First-principles data

CuSe (copper(II) selenide) in P4/nmm, no. 129, under biaxial strain of +2.4% in the (001) plane, other dimensions fixed | LDA | electronic density of states near the Fermi level (within about 0.2 eV) 0.688 states/eV per atom | strain energy per atom 7.222 meV atom⁻¹ | avg. in-plane stress (+ = tension) 2.533 GPa
MoCoSi in F-43m, no. 216 | LDA (remark: doubtful) | E_form -0.29 eV atom⁻¹
LiMnSnO4 in Pmc21, no spin | PBEsol | cell volume per atom 10.5 Å3/atom
cubic silver oxide in Pn-3m, no. 224 | PBE | elastic stiffness constant C11 73.70 GPa | elastic stiffness constant C12 73.58 GPa | elastic stiffness constant C44 -3.07 GPa
InGaAl2N4 in P-42m, no. 111 | PBEsol | Debye temperature (elastic) 616.8 K
α-lithium aluminate in R-3m, no. 166, ε_biax = -1% in the (0001) plane | rigid-ion Morse (force field) (remark: without LO-TO splitting) | highest phonon wavenumber at q = 0 (without LO–TO splitting) 860 cm^-1
TiWO5 in C2, no. 5 | r2SCAN | E_form -2.71 eV atom⁻¹
cubic perovskite potassium zinc fluoride, -2.4% [001] uniaxial strain | PBE (remark: without LO-TO splitting) | highest phonon wavenumber at q = 0 (without LO–TO splitting) 437 cm^-1; vs measured: unstrained KZnF3 (Pm-3m): highest zone-centre phonon = 408.1 cm⁻¹ (single crystal, infrared reflectivity at room temperature)